First-principles data

According to LDA, CoAuAl3 (P3m1, no. 156) (+2% [0001] uniaxial strain) has an a-axis length of 4.072 Å, a lattice parameter c of 5.177 Å, a crystal density of 7.523 g/cm³, an average nearest-neighbor distance ⟨d_NN⟩ of 2.464 Å, a shortest bond length from Au to its first coordination sphere of 2.563 Å and a maximum first-shell Au–neighbour separation r_max of 2.866 Å. According to PBEsol, NaAuRe2O8 (I-4, no. 82) (external pressure of 3 GPa) has an a-axis length of 5.256 Å, a lattice parameter c of 11.17 Å, a crystal density of 7.753 g/cm³, an average nearest-neighbor distance ⟨d_NN⟩ of 1.854 Å, a shortest bond length from Na to its first coordination sphere of 2.409 Å and a maximum first-shell Na–neighbour separation r_max of 2.535 Å. At the PBE+D3(BJ) level, ordered MoSe1.5Te0.5 (P3m1, no. 156) (ε_biax = -1.6% in the (0001) plane) shows an a-axis length of 3.278 Å, a lattice parameter c of 13.05 Å, a crystal density of 7.607 g/cm³, an average nearest-neighbor distance ⟨d_NN⟩ of 2.553 Å, a shortest bond length from Mo to its first coordination sphere of 2.517 Å and a maximum first-shell Mo–neighbour separation r_max of 2.698 Å. According to PBEsol, Zn2SnGeN4 (Pc, no. 7) has an a-axis length of 5.335 Å, a b-axis length of 6.582 Å, a lattice parameter c of 5.629 Å, a crystal density of 6.354 g/cm³, an average nearest-neighbor distance ⟨d_NN⟩ of 1.946 Å and a conventional unit-cell parameter β of 90.08 deg. According to r2SCAN+D3(BJ), alpha-BeCl2 (Ibam) (+1% biaxial strain in the (100) plane) (remark: doubtful) has an a-axis length of 5.142 Å. As measured, BeCl2 (Ibam) has a = 5.285, b = 9.807, c = 5.227 Å (diffraction, on the paper's own axes). According to PBE, HfZr3O8 (R-3m) has an a-axis length of 3.613 Å, a lattice parameter c of 35.41 Å, a crystal density of 7.219 g/cm³, an average nearest-neighbor distance ⟨d_NN⟩ of 2.209 Å, a shortest bond length from Zr to its first coordination sphere of 2.214 Å and a maximum first-shell Zr–neighbour separation r_max of 2.219 Å. According to PBE, ZrV2H4 (I41/a) has an a-axis length of 5.456 Å, a lattice parameter c of 7.888 Å, a crystal density of 5.577 g/cm³ and an average nearest-neighbor distance ⟨d_NN⟩ of 1.833 Å. According to PBE, Ba4AlFeNb2O12 (Amm2, no. 38) has an a-axis length of 8.231 Å, a b-axis length of 8.082 Å, a lattice parameter c of 8.160 Å, a crystal density of 6.179 g/cm³, an average nearest-neighbor distance ⟨d_NN⟩ of 2.123 Å and a shortest bond length from Ba to its first coordination sphere of 2.752 Å. According to PBE+U, Cs3Mn2FeF9 (P6_3/mmc, no. 194) has an a-axis length of 6.317 Å and a lattice parameter c of 15.16 Å. According to PBEsol, TaMoCo6 (P4/mmm, no. 123) has an a-axis length of 5.053 Å, a lattice parameter c of 3.568 Å, a crystal density of 11.49 g/cm³, an average nearest-neighbor distance ⟨d_NN⟩ of 2.496 Å, a shortest bond length from Mo to its first coordination sphere of 2.498 Å and a maximum first-shell Mo–neighbour separation r_max of 2.527 Å. According to PBEsol, Ba2PbSnO6 (P4/mmm, no. 123) (ε_biax = -1.5% in the (001) plane) has an a-axis length of 5.869 Å, a lattice parameter c of 4.250 Å, a crystal density of 7.901 g/cm³, an average nearest-neighbor distance ⟨d_NN⟩ of 2.238 Å, a shortest bond length from Sn to its first coordination sphere of 2.027 Å and a maximum first-shell Sn–neighbour separation r_max of 2.125 Å. At the PBE level, ordered In0.5Al0.5Sb (R-3m, no. 166) shows an a-axis length of 4.162 Å, a lattice parameter c of 21.23 Å, a crystal density of 6.028 g/cm³ and an average nearest-neighbor distance ⟨d_NN⟩ of 2.928 Å. At the PBE+D3(BJ) level, HfZrS2Se2 (P-3m1, no. 164) (ε_biax = -1% in the (0001) plane) shows an a-axis length of 3.631 Å, a lattice parameter c of 11.88 Å, a crystal density of 6.020 g/cm³, an average nearest-neighbor distance ⟨d_NN⟩ of 2.606 Å, a shortest bond length from S to its first coordination sphere of 2.544 Å and a maximum first-shell S–neighbour separation r_max of 2.544 Å. At the PBEsol level, Ba3Ga3Si2NbO14 (P321, no. 150) shows an a-axis length of 8.506 Å, a lattice parameter c of 5.182 Å, a crystal density of 5.085 g/cm³ and an average nearest-neighbor distance ⟨d_NN⟩ of 1.857 Å. Experiment gives it a = 8.511, c = 5.194 Å (single crystal, 296 K, single-crystal X-ray diffraction). According to PBEsol, Li2F (P-3m1) (+0.8% uniaxial strain along [11-20]) has an a-axis length of 2.853 Å, a lattice parameter c of 5.019 Å, a crystal density of 1.535 g/cm³, an average nearest-neighbor distance ⟨d_NN⟩ of 2.011 Å, a shortest bond length from Li to its first coordination sphere of 2.011 Å and a maximum first-shell Li–neighbour separation r_max of 2.025 Å. According to PBE, Nb3Fe8Al (P3m1, no. 156) has an a-axis length of 4.779 Å and a lattice parameter c of 7.846 Å.